Computed values

SevenNet-l3i5 (machine-learned potential) run on Sc4InGaN2 (space group P-6m2) finished: volume = 16.6 Å³ per atom
DFT-r2SCAN run on LaHfAs₂ (space group R-3m) finished: volume = 23.9 Å³ per atom
DFT-r2SCAN run on Sc2Pt11AuIn2 (space group I4/mmm) finished: volume = 16.2 Å³ per atom
DFT-PBEsol run on W₂Rh₃Zn (space group P4/mmm) finished: volume = 14.0 Å³ per atom
DFT-r2SCAN run on Mg2AgGaSe4 (space group I-42m) finished: volume = 25.6 Å³ per atom
DFT-PBEsol run on Ca₆AuSb₂ (space group P-62m) finished: volume = 29.5 Å³ per atom
MACE-MPA-0 (machine-learned potential) run on Mg₂Rh₂Si (space group P4/mbm) finished: volume = 16.1 Å³ per atom
EAM (force field) run on Ti₃Ta (space group Imm2) finished: volume = 17.8 Å³ per atom
DFT-PBEsol run on Ta2V2CrMn (space group P4mm) finished: volume = 13.8 Å³ per atom
DFT-HSE06 run on SrY₂O₄ (space group Fd-3m) finished: volume = 16.6 Å³ per atom [experimental value: SrY2O4 (Pnma): volume = 14.58 Å³/atom (diffraction)]
DFT-HSE06 run on ordered RbNa₀.₅Li₀.₅Te (space group P-4m2) finished: volume = 35.3 Å³ per atom
DFT-PBEsol run on ZrAu2Ga (space group Fm-3m) finished: volume = 17.8 Å³ per atom
DFT-HSE06 run on Rh₆NiPt (space group Cmmm) (remark: doubtful) finished: volume = 13.6 Å³ per atom
EAM (force field) run on AuAg₃ (space group Cmcm) finished: volume = 17.0 Å³ per atom
PET-MAD-S 1.6 (machine-learned potential) run on ordered Ta₀.₅Nb₀.₅SiP (space group P4mm) finished: volume = 15.1 Å³ per atom
DFT-r2SCAN run on chalcopyrite CdSnSb₂ finished: volume = 35.0 Å³ per atom
PET-OMAD-S (machine-learned potential) run on Ag2HgGeTeS3 (space group P1) finished: volume = 24.3 Å³ per atom
GAM run on ScO₂ (space group C2/m) finished: volume = 11.0 Å³ per atom
DFT (LDA) run on CuAgAl₂STe₃ (space group P1) finished: volume = 25.2 Å³ per atom
DFT-r2SCAN run on GaAl₅N₅As (space group Cm) finished: volume = 12.2 Å³ per atom
r2SCAN+rVV10 run on Zr4OsRu3Fe4Sn4 (space group P-43m) finished: volume = 15.7 Å³ per atom
MACE-MPA-0 (machine-learned potential) run on TmFe₄Si₂ (space group P4₂/mnm) finished: volume = 13.4 Å³ per atom
DFT-PBEsol run on fluorite-type UN₂ finished: volume = 11.9 Å³ per atom [experimental value: volume = 12.40 Å³/atom (diffraction)]
PET-OMat-S (machine-learned potential) run on Pd₆Ag₂B (space group Fm-3m) finished: volume = 15.1 Å³ per atom